First-principles data

Task: estimate the DFT-r2SCAN result for Sm11Mg9Ni4 in Cmmm.
Answer: atomic volume 25.4 Å³ per atom

Q: What does HSE06+D3 give for Cu₂ZnSiTeS₃ in Cm?
A: The atomic volume is 19.3 Å³ per atom.

Q: What does r2SCAN+rVV10 give for Ba8Ag7PbTe8F8 in I-4m2?
A: The atomic volume is 25.3 Å³ per atom.

Task: estimate the DFT-r2SCAN result for Ba₄Hf₃O₁₀ in I4/mmm.
Answer: atomic volume 15.4 Å³ per atom

Task: estimate the DFT-HSE06 result for Ca₅ZnO₆ in C2/m.
Answer: atomic volume 13.1 Å³ per atom

Task: estimate the DFT-HSE06 result for Hg₂Nb₂O₇ pyrochlore.
Answer: atomic volume 13.0 Å³ per atom

Experimentally, Cd2Ta2O7 (Fd-3m) has a volume of 12.71 Å³/atom (diffraction).
Task: estimate the DFT-r2SCAN result for pyrochlore Cd₂Ta₂O₇.
Answer: atomic volume 12.8 Å³ per atom

Q: What does DFT-r2SCAN give for Gd2Ni3Si in P63/mmc?
A: The atomic volume is 15.6 Å³ per atom.

Q: What does r2SCAN+rVV10 give for ScGeTe3 in R-3?
A: The atomic volume is 31.0 Å³ per atom.

Q: What does r2SCAN+rVV10 give for Sn₄S₅ in I4/m?
A: The atomic volume is 24.0 Å³ per atom.

Task: estimate the DFT-HSE06 result for Sr4Zr3TiO12 in P21.
Answer: atomic volume 13.3 Å³ per atom

Experimentally, MoAl3 (Cm) has a volume of 15.11 Å³/atom (diffraction).
Q: What does DFT-r2SCAN give for MoAl₃ in Immm?
A: The atomic volume is 15.0 Å³ per atom.

Task: estimate the DFT-r2SCAN result for Sc₃Rh₄Cu in R-3m.
Answer: atomic volume 15.4 Å³ per atom

Task: estimate the DFT-r2SCAN result for Ba₂Zn₂(PO₄)₂(SeO₃) in P2₁/c.
Answer: atomic volume 14.6 Å³ per atom

Q: What does r2SCAN+rVV10 give for GaGe6Te8 in R-3?
A: The atomic volume is 29.6 Å³ per atom.

Task: estimate the r2SCAN+U result for Ba8InCr7F40 in P1.
Answer: atomic volume 14.1 Å³ per atom

Q: What does DFT-r2SCAN give for CdZnSi₂As₄ in I-4?
A: The atomic volume is 22.7 Å³ per atom.

Q: What does DFT-r2SCAN give for Ba₆IrO₂ in C2/m?
A: The atomic volume is 37.1 Å³ per atom.

Q: What does DFT-r2SCAN give for Ba₃Nb₁₆O₂₃ in Cmmm?
A: The atomic volume is 13.0 Å³ per atom.

Task: estimate the DFT-HSE06 result for Sr₃CaTi₄O₁₂ in Pm.
Answer: atomic volume 11.7 Å³ per atom

Task: estimate the DFT-r2SCAN result for spinel CdAl₂O₄ in Fd-3m.
Answer: atomic volume 10.5 Å³ per atom

Q: What does DFT-r2SCAN give for WRu₂ in Cmcm (spin polarization neglected)?
A: The atomic volume is 14.3 Å³ per atom.

Q: What does DFT-r2SCAN give for PbHf(BO₃)₂ in R-3?
A: The atomic volume is 12.3 Å³ per atom.

Task: estimate the r2SCAN+rVV10 result for LaBiSe in P4/nmm.
Answer: atomic volume 29.3 Å³ per atom